YCoGa5 (P4/mmm); DFT (PBE); density of states within about 0.2 eV of the Fermi energy 0.297 states/eV per atom
vacancy-ordered double perovskite Cs$_{2}$SnCl$_{6}$; optB88-vdW; theoretical band-gap energy 1.93 eV; vs experimental value: optical gap = 4.39 eV (powder, UV-vis absorption edge)